Simulation summary

- MgCd2ZnO4 in R3m: DFT (r2SCAN) hole effective mass mh* harmonically averaged over directions 0.661 m₀
- monoclinic K2H2Se in C2/c: DFT (PBEsol) (remark: doubtful) hole effective mass mh* harmonically averaged over directions 2.980 m₀
- rhombohedral RbScTe2 in R-3m: DFT (r2SCAN) hole effective mass mh* harmonically averaged over directions 0.321 m₀
- rhombohedral CaCsSCl in R3m: r²SCAN+rVV10+SOC (remark: doubtful) hole effective mass mh* harmonically averaged over directions 1.864 m₀
- monoclinic SrSnSe2 in Cm: DFT (r2SCAN) hole effective mass mh* harmonically averaged over directions 0.157 m₀
- triclinic Ga4AlAs4N in P1: DFT (PBEsol) hole effective mass mh* harmonically averaged over directions 0.120 m₀, Voigt–Reuss–Hill shear modulus 48.46 GPa, Young's modulus E in the Hill approximation 121.9 GPa, highest zone-center phonon frequency of the computed cell 608.4 1/cm, Ga4AlN5–Ga4AlAs5 mixing energy (I-4 endmembers as reference) 78.70 meV/atom, Poisson's ratio (Voigt–Reuss–Hill average) 0.258
- tetragonal CdZn2STe2 in I-4m2: DFT (PBEsol) hole effective mass mh* harmonically averaged over directions 0.185 m₀, Voigt–Reuss–Hill shear modulus 20.64 GPa, Young's modulus E in the Hill approximation 54.84 GPa, elastic stiffness coefficient c11 87.62 GPa, elastic stiffness coefficient c12 28.31 GPa
- PbGe3O8 in Cmmm: DFT (r2SCAN) hole effective mass mh* harmonically averaged over directions 1.485 m₀, Voigt–Reuss–Hill shear modulus 107.0 GPa, Young's modulus E in the Hill approximation 276.0 GPa, Poisson's ratio (Voigt–Reuss–Hill average) 0.289, longitudinal sound velocity vl (polycrystalline) 7.016 km s⁻¹
- Sr3As2 in P-3m1: r²SCAN+D4 hole effective mass mh* harmonically averaged over directions 0.352 m₀
- monoclinic BaSr3Mg2AsP3 in Cm: DFT (r2SCAN) hole effective mass mh* harmonically averaged over directions 0.553 m₀, highest zone-center phonon frequency of the computed cell 316.0 1/cm, BaSr3Mg2As4–BaSr3Mg2P4 mixing energy (Cm endmembers as reference) 1.259 meV/atom
- NaBiSe2 in R3m: r²SCAN-L hole effective mass mh* harmonically averaged over directions 0.819 m₀
- monoclinic Pt2GeO6 in C2/m: TM hole effective mass mh* harmonically averaged over directions 2.173 m₀
- trigonal Sr2CaO3 in P-3m1: DFT (r2SCAN) hole effective mass mh* harmonically averaged over directions 0.884 m₀
- orthorhombic CsRb2NaF4 in Imm2: DFT (PBEsol) (remark: doubtful) hole effective mass mh* harmonically averaged over directions 4.107 m₀
- YVS4 in I41/a: DFT (PBEsol) hole effective mass mh* harmonically averaged over directions 1.135 m₀, elastic stiffness coefficient c11 110.5 GPa, elastic stiffness coefficient c12 63.58 GPa, elastic stiffness coefficient c13 58.52 GPa, elastic stiffness coefficient c33 99.79 GPa
- HfSnSe3S in Cm: r²SCAN+D3(BJ) hole effective mass mh* harmonically averaged over directions 0.334 m₀, highest zone-center phonon frequency of the computed cell 311.0 1/cm, HfSnS4–HfSnSe4 mixing energy (P3m1 endmembers as reference) 4.493 meV/atom
- monoclinic Sr2Lu2Cu2Se3S3 in Cm: HSE03 hole effective mass mh* harmonically averaged over directions 0.533 m₀, Voigt–Reuss–Hill shear modulus 28.19 GPa, Young's modulus E in the Hill approximation 72.19 GPa, highest zone-center phonon frequency of the computed cell 279.7 1/cm, SrLuCuSe3–SrLuCuS3 mixing energy (Cmcm endmembers as reference) 3.479 meV/atom, Poisson's ratio (Voigt–Reuss–Hill average) 0.280
- tetragonal NaK2F3 in I4/mmm: DFT (r2SCAN) (remark: doubtful) hole effective mass mh* harmonically averaged over directions 4.052 m₀
- tetragonal AcZn2PN4 in I-42m: r²SCAN+rVV10 hole effective mass mh* harmonically averaged over directions 0.762 m₀
- rhombohedral Mg3In2Se6 in R3: DFT (r2SCAN) hole effective mass mh* harmonically averaged over directions 0.727 m₀, Voigt–Reuss–Hill shear modulus 15.35 GPa, Young's modulus E in the Hill approximation 39.78 GPa, elastic stiffness coefficient c11 51.57 GPa, elastic stiffness coefficient c12 24.27 GPa, elastic stiffness coefficient c13 19.32 GPa
- tetragonal CsRbN3I in P4212: rMS-RPBEl (remark: doubtful) hole effective mass mh* harmonically averaged over directions 4.884 m₀
- orthorhombic Na3Sr2CaAsSb2 in Amm2: PBEsol+D3(BJ) hole effective mass mh* harmonically averaged over directions 0.233 m₀, Na3Sr3AsSb2–Na3Ca3AsSb2 mixing energy (P-62m endmembers as reference) 0.853 meV/atom
- triclinic Te2O2I7F in P1: mTASK hole effective mass mh* harmonically averaged over directions 0.896 m₀
- trigonal CsGaAsH in P3m1: HLE16 (remark: doubtful) hole effective mass mh* harmonically averaged over directions 0.273 m₀
- Cs2ThSnS4 in P2/m: DFT (r2SCAN) (remark: doubtful) hole effective mass mh* harmonically averaged over directions 0.497 m₀
- orthorhombic Cs2Pt3Te4 in Fmmm: DFT-LDA hole effective mass mh* harmonically averaged over directions 0.375 m₀
- Cu2FeSiS4 in I-42m: hybrid DFT (HSE06) (remark: not the ground state) hole effective mass mh* harmonically averaged over directions 0.565 m₀, max. atomic spin moment ms 3.542 Bohr magnetons [experiment: Cu2FeSiS4 (Pmn21): ordered moment = 2.9 μB (for Fe, give or take 0.1, at 2 K, by neutron diffraction, on a powder)]
- monoclinic AlGaSTe2 in Cc: TASK hole effective mass mh* harmonically averaged over directions 0.610 m₀
- monoclinic LaScGe2O7 in C2: DFT (PBEsol) (remark: doubtful) hole effective mass mh* harmonically averaged over directions 1.711 m₀
- orthorhombic PbHg4Te5 in Imm2: r²SCAN+rVV10 hole effective mass mh* harmonically averaged over directions 1.327 m₀
- monoclinic Rb2Ag2ThS4 in C2/m: r²SCAN+D4 (remark: doubtful) hole effective mass mh* harmonically averaged over directions 0.953 m₀
- Rb2Na4Ag2SO3 in Pm: DFT-LDA hole effective mass mh* harmonically averaged over directions 1.688 m₀